DFT results

compound	symmetry	case	theory	remark	result	experiment
CdO	-	(001) film, ~12 Å thick, outermost Cd replaced by Fe	revPBE	-	calculated E_gap 0.00 eV	-
trigonal Ge2BiAsTe5	No. 156	Br dopant on a Te site (next to 3 Bi), x_Br = 5%	rev-vdW-DF2	-	a-axis length 4.244 Å; c 16.88 Å; mean distance between the dopant and its 3 nearest neighbours 3.115 Å; volume change per atom -0.282 %	-
orthorhombic NiGe	-	-	DFT-PBE	-	volume per atom 13.7 Å^3/atom	volume 13.40 Å³/atom (diffraction)
MoS2	-	sheet	DFT (r2SCAN)	-	electron affinity χ 4.39 eV	-
ZrSSe	-	neutral Se vacancy in a sheet, 36-atom cell	DFT (r2SCAN)	doubtful: the moment doesn't fit the electron count, so bands are partly filled on this k-mesh	total spin moment per cell 0.501 μB; maximum spin magnetic moment on a single atom 0.046 μB	-
orthorhombic TiHfCSi	No. 31	(100) surface, 6.1-Å-thick slab	DFT-PBEsol	-	density of electronic states g(E) within roughly 0.2 eV on either side of the Fermi level 0.853 states/eV per atom	-
tetragonal AlInPSb	No. 115	neutral vacancy on the P sublattice (next to 4 Al), calculated in a cell of 32 atoms	DFT-PBEsol	-	mean outward relaxation of the nearest neighbours around the defect -0.275 Å; max. displacement of host atoms 0.533 Å	-
orthorhombic Al3InSc2N6	No. 38	neutral vacancy on the Sc sublattice (site 1 of 2), calculated in a cell of 24 atoms	revTPSS	doubtful: the moment doesn't fit the electron count, so bands are partly filled on this k-mesh	total spin moment per cell 1.875 μB; maximum spin magnetic moment on a single atom 0.424 μB	-
orthorhombic Sn2SiGe3	No. 44	(100) surface, 6.3 Å film with H-terminated surfaces	DFT-PBEsol	-	electron affinity χ 3.79 eV	-
BSb	-	sheet	DFT-PBEsol	-	electron affinity χ 4.25 eV	-
rhombohedral CdPbTe2	No. 166	(11-20) surface, 8.8-Å-thick slab	DFT (LDA)	doubtful: it includes the strain energy of another functional's geometry	surface energy γ 0.40 J/m^2	-
cubic Ru3NiSi8	No. 221	-	DFT (r2SCAN)	doubtful: it includes the strain energy of another functional's geometry	formation enthalpy -0.30 eV per atom	-
orthorhombic SnCd2O4	No. 55	(010) surface, 5.0-Å-thick slab	HSE06@PBE	-	ionisation energy 6.89 eV	-
A-type Y2O3	-	(0001) surface, 17.4-Å-thick slab	optB88-vdW	-	electron affinity χ 2.11 eV	Y2O3 (Ia-3): electron affinity 1.84 eV
β-H2NiO2	-	-	rev-vdW-DF2	-	calculated E_gap 0.92 eV	band gap 3.5 eV (powder, UV-Vis diffuse reflectance edge)
dhcp La	P63/mmc	(0001) surface, 21.2 Å film	AM05	-	density of electronic states g(E) within roughly 0.2 eV on either side of the Fermi level 1.328 states/eV per atom	-
hexagonal Sn2NiFe	No. 191	-	MACE-MPA-0 (machine-learned potential)	-	elastic constant C44 48.45 GPa; frequency of the highest optical mode at Γ in the computed cell 228.0 1/cm	-
FeSi-type BeAu	-	In dopant on an Au site, 1 in every 16 substituted	PBE+D4	-	density of electronic states g(E) within roughly 0.4 eV on either side of the Fermi level 0.137 states/eV per atom	-
trigonal AlGa4InSb6	No. 156	Zn dopant on a Ga site (site 3 of 4), 1 in every 12 substituted	DFT-PBEsol	-	a-axis length 4.368 Å; c 21.42 Å; mean distance between the dopant and its 4 nearest neighbours 2.616 Å; volume change per atom -0.867 %	-
In3GaSe3S	P3m1	neutral In vacancy (site 1 of 3), 32-atom cell	vdW-DF-cx	doubtful: the moment doesn't fit the electron count, so bands are partly filled on this k-mesh	total spin moment per cell 0.554 μB; maximum spin magnetic moment on a single atom 0.053 μB	-
monoclinic BiSbSeTe2	No. 12	-	r2SCAN+D3(BJ)	-	orientationally averaged effective hole mass (harmonic average) 0.143 m_0	-
monoclinic Te11Se	No. 5	(001) surface, 5.9-Å-thick slab	DFT-PBEsol	-	calculated E_gap 0.41 eV	-
monoclinic ordered AlSe0.875S0.125	No. 8	Si dopant on an Al site (site 8 of 8), 1 in every 16 substituted	DFT (LDA)	doubtful	total spin moment per cell 0.076 μB; maximum spin magnetic moment on a single atom 0.013 μB	-
CeTe	Fm-3m	(001) surface, 12.5 Å film	DFT-PBEsol	-	density of electronic states g(E) within roughly 0.2 eV on either side of the Fermi level 3.833 states/eV per atom; spin polarization near the Fermi level 77.29 %; maximum spin magnetic moment on a single atom 1.003 μB	-